First-principles data

Task: estimate the r2SCAN+U+rVV10 result for Cr₂SnO₅ (space group R-3m, No. 166).
Answer: cell volume per atom 11 Å3/atom

Task: estimate the r2SCAN result for SrCrTiO₆ (space group P-1, No. 2).
Answer: cell volume per atom 13 Å3/atom

Task: estimate the r2SCAN result for BaZrWN4 (space group P21/m).
Answer: cell volume per atom 17 Å3/atom

Task: estimate the r2SCAN+U result for CuScF6 (space group Cm).
Answer: cell volume per atom 18 Å3/atom

Task: estimate the r2SCAN result for HfMnP (space group Pnma, No. 62).
Answer: cell volume per atom 14 Å3/atom

Task: estimate the r2SCAN result for Sc₂ZrO₅ (space group Cc, No. 9).
Answer: cell volume per atom 12 Å3/atom

Q: What does r2SCAN give for Mn₄Ge (space group I4/m, No. 87)?
A: The cell volume per atom is 14 Å3/atom.

Task: estimate the r2SCAN result for Ag3Sn6As (space group P21/m).
Answer: cell volume per atom 28 Å3/atom

Task: estimate the r2SCAN result for Mg₂Au (space group Pnma, No. 62) (NSP calculation).
Answer: cell volume per atom 19 Å3/atom
When Mg2Au (Pnma) is measured, the volume is 19.01 Å³/atom (diffraction).

Q: What does r2SCAN give for ReMn2GeC (space group P4/mmm)?
A: The cell volume per atom is 13 Å3/atom.

Q: What does r2SCAN+U give for Zn₂SiO₄-I (NSP calculation)?
A: The cell volume per atom is 12 Å3/atom.
Measurements on Zn2SiO4 (R-3) find a volume of 12.46 Å³/atom (diffraction).

Q: What does r2SCAN give for Al₃NbO₆ (space group R-3m, No. 166)?
A: The cell volume per atom is 10 Å3/atom.

Q: What does r2SCAN give for Ga2Ge7 (space group P21/m)?
A: The cell volume per atom is 22 Å3/atom.

Task: estimate the r2SCAN+rVV10 result for Y2Cu2MgS5 (space group P21/c).
Answer: cell volume per atom 19 Å3/atom

Task: estimate the r2SCAN+U result for AgNi₃Fe₂O₄(BO₃)₂ (space group P2/m, No. 10).
Answer: cell volume per atom 10 Å3/atom

Q: What does r2SCAN give for URuIr₂ (space group P4/mmm, No. 123)?
A: The cell volume per atom is 16 Å3/atom.